DFT results

DFT-LDA predicts that tetragonal MnAgAl$_2$ intermetallic in P4/mmm has a cell volume per atom of 13.8 Å³/atom.

GGA-PBEsol predicts that rhombohedral Ge$_2$Si$_2$C in R3m (-1% (0001) biaxial strain) has a cell volume per atom of 16.7 Å³/atom.

GGA-PBEsol gives infinite-layer CaCoO$_2$ in P4/mmm a cell volume per atom of 11.1 Å³/atom.

GGA-PBEsol gives TaC in P63/mmc a cell volume per atom of 12.9 Å³/atom. As measured, TaC (Fm-3m) has a volume of 11.04 Å³/atom (diffraction).

GGA-PBEsol gives orthorhombic tungsten molybdenum silicide W$_2$MoSi$_6$ in C222 (-0.8% (100) biaxial strain) a cell volume per atom of 13.1 Å³/atom.

PET-OMat-S (machine-learned potential) predicts that HfMoN2 in P-3m1 (+1% biaxial strain in the (0001) plane) has a cell volume per atom of 11.2 Å³/atom.

GGA-PBE predicts that LaPd2As2 in P4/mmm has a cell volume per atom of 20.2 Å³/atom.

PET-MAD-S 1.6 (machine-learned potential) predicts that orthorhombic Ba$_2$OI$_2$ in Ibam (-2.25% (001) biaxial strain) has a cell volume per atom of 35.1 Å³/atom.